Crystal & Space group & Case & Method & Result & measured \\
\hline
Ga3InN3Sb & P3m1, trigonal & biaxially strained by -2.4% in the (0001) plane, cell otherwise fixed & DFT (LDA) & density of states within about 0.2 eV of the Fermi level 0.117 states/eV per atom; energy relative to the unstrained cell 19.38 meV/atom; mean in-plane stress, positive in tension -9.039 GPa & - \\
B2 nickel monoaluminide & Pm-3m, cubic & [001] axis strained uniaxially by -2.4% & PET-OMat-S (machine-learned potential) & energy relative to the unstrained cell 2.209 meV/atom; uniaxial stress, positive in tension -2.588 GPa & - \\
ordered GaTe0.5Se0.5 & - & atomically thin sheet, uniaxial strain of +1% parallel to the shortest primitive vector & DFT (r2SCAN) & calculated smallest direct gap 1.587 eV & - \\
Cu2Ag2Co & R3m, rhombohedral & - & DFT (PBEsol) & lattice constant a 2.684 Å; lattice constant c 32.34 Å; density 9.918 g/cm³; mean distance to the nearest neighbour 2.600 Å; shortest distance from Cu to its first shell of neighbours 2.474 Å; longest distance from Cu to its first shell of neighbours 2.708 Å & - \\
zinc silicon nitride & R3m, rhombohedral & - & r2SCAN+rVV10 & mean electron effective mass 0.25 electron masses & - \\
LaGaO3 & Pm-3m & at 6 GPa & DFT (PBEsol) & volume 11.2 Å³ per atom & LaGaO3 (Pnma) at ambient pressure: volume = 11.78 Å³/atom (diffraction) \\
ordered InSe0.25S0.75 & Pm, monoclinic & - & DFT (LDA) & formation energy -0.60 eV per atom & - \\
molybdenum diselenide & - & atomically thin sheet, in-plane εxx = εyy = -0.5% & DFT (PBE) & electron affinity 3.79 eV & - \\
ordered Sn0.5Si0.25Ge0.25O2 & Pmmm, orthorhombic & [100] axis strained uniaxially by +0.5% & DFT (PBEsol) & mean electron effective mass 0.22 electron masses & - \\
HfSiN2O & Cc, monoclinic & - & MACE-MPA-0 (machine-learned potential) & bulk modulus 121 GPa & - \\
2H-Si0.5Ge0.5 & - & +1.6% biaxial strain parallel to (10-10) & DFT (PBEsol) & volume 22.0 Å³ per atom & - \\
Pt3WSi4 & Pm, monoclinic & - & r2SCAN+rVV10 & formation energy -0.51 eV per atom & - \\